Benchmark for BN (F-43m)

### Static dielectric constant
| source | value | notes |
|---|---|---|
| revPBE+D3 | 6.88 | calculated |
| PBE0 | 6.65 | calculated |
| r2SCAN0 | 6.68 | calculated |
| PBEsol | 6.893 | calculated |
| r2SCAN+D4 | 6.9 | calculated |
| r2SCANh | 6.82 | calculated |
| r²SCAN | 6.93 | calculated |
| HSE06+D3 | 6.59 | calculated |
| r2SCAN+rVV10 | 6.91 | calculated |
| PBE | 6.955 | calculated |
| r2SCAN+D3(BJ) | 6.89 | calculated |
| PBE+D3 | 6.88 | calculated |
| HSE06 | 6.66 | calculated |
| LDA | 6.728 | calculated |
| lab | 7.1 | cubic, 300 K, IR reflectivity |
| lab | 6.8 | - |
| lab | 7 | cubic |

### Poisson's ratio
| source | value | notes |
|---|---|---|
| revTPSS | 0.122 | calculated |
| LDA | 0.117 | calculated |
| vdW-DF-cx | 0.121 | calculated |
| HSE06 | 0.119 | calculated |
| optB86b-vdW | 0.119 | calculated |
| SevenNet-0 (machine-learned potential) | 0.238 | calculated |
| PBE | 0.118 | calculated |
| PBEsol | 0.123 | calculated |
| PBE0 | 0.119 | calculated |
| HSE06+D3 | 0.119 | calculated |
| MACE-MPA-0 (machine-learned potential) | 0.161 | calculated |
| PET-MAD-S 1.6 (machine-learned potential) | 0.12 | calculated |
| r²SCAN | 0.117 | calculated |
| LAK | 0.105 | calculated |
| lab | 0.121 | cubic, 298 K, isotropic aggregate average from single-crystal elastic constants |
| lab | 0.15 | cubic |

### Electronic dielectric constant
| source | value | notes |
|---|---|---|
| r2SCAN shifted to the HSE06 gap | 4.19 | calculated |
| r2SCAN with independent particles and HSE06's gap | 4.18 | calculated |
| r²SCAN | 4.45 | calculated |
| revPBE | 4.63 | calculated |
| B3LYP | 4.34 | calculated |
| LDA | 4.56 | calculated |
| PBE0 | 4.38 | calculated |
| BLYP | 4.53 | calculated |
| PBE | 4.61 | calculated |
| r2SCAN+D3 | 4.45 | calculated |
| r2SCAN, on the r2SCAN+rVV10 structure | 4.45 | calculated |
| HSE06 | 4.4 | calculated |
| PBEsol | 4.632 | calculated |
| r2SCAN with independent particles and r2SCAN's gap, on the r2SCAN structure | 4.42 | calculated |
| lab | 4.5 | - |

### C12
| source | value | notes |
|---|---|---|
| RPBE | 159 GPa | calculated |
| SevenNet-0 (machine-learned potential) | 268 GPa | calculated |
| HSE06 | 186 GPa | calculated |
| r2SCAN+rVV10 | 179 GPa | calculated |
| r2SCANh | 181 GPa | calculated |
| PBEsol+D3(BJ) | 187 GPa | calculated |
| BLYP | 148 GPa | calculated |
| LDA | 180.7 GPa | calculated |
| PBEsol | 182.4 GPa | calculated |
| PBE | 169 GPa | calculated |
| HSEsol | 194 GPa | calculated |
| B3LYP | 165 GPa | calculated |
| r²SCAN | 176.1 GPa | calculated |
| PBE0 | 186 GPa | calculated |
| lab | 190 GPa | cubic (c-BN) |

### Lattice constant a
| source | value | notes |
|---|---|---|
| r2SCAN+rVV10 | 3.607 Å | calculated |
| HSE06 | 3.596 Å | calculated |
| r2SCAN-L | 3.619 Å | calculated |
| PBE0 | 3.597 Å | calculated |
| PBE | 3.624 Å | calculated |
| r2SCAN0 | 3.59 Å | calculated |
| AM05 | 3.605 Å | calculated |
| r2SCAN+D4 | 3.603 Å | calculated |
| revPBE | 3.639 Å | calculated |
| r2SCAN+D3 | 3.601 Å | calculated |
| PBEsol | 3.607 Å | calculated |
| RPBE | 3.644 Å | calculated |
| LDA | 3.581 Å | calculated |
| rev-vdW-DF2 | 3.62 Å | calculated |
| lab | 3.62 Å | zincblende, 298 K |

### Formation energy
| source | value | notes |
|---|---|---|
| revPBE+D3 | -1.24 eV/atom | calculated |
| r2SCANh | -1.346 eV/atom | calculated |
| LDA | -1.572 eV/atom | calculated |
| PBE0 | -1.29 eV/atom | calculated |
| rev-vdW-DF2 | -1.356 eV/atom | calculated |
| revTPSS | -1.194 eV/atom | calculated |
| r²SCAN | -1.32 eV/atom | calculated |
| B3LYP | -1.218 eV/atom | calculated |
| HSE06 | -1.294 eV/atom | calculated |
| PET-MAD-S 1.6 (machine-learned potential) | -1.364 eV/atom | calculated |
| PBEsol | -1.389 eV/atom | calculated |
| the RPA on formation and cohesion (on PBEsol's orbitals) | -1.28 eV/atom | calculated |
| r2SCAN+D4 | -1.373 eV/atom | calculated |
| PBE | -1.204 eV/atom | calculated |
| lab | -266.8 kJ/mol, or -1.383 eV/atom | formation enthalpy, cubic (c-BN), 298 K, fluorine combustion calorimetry |
| lab | -266.1 kJ/mol, or -1.379 eV/atom | formation enthalpy, cubic (c-BN), 298 K |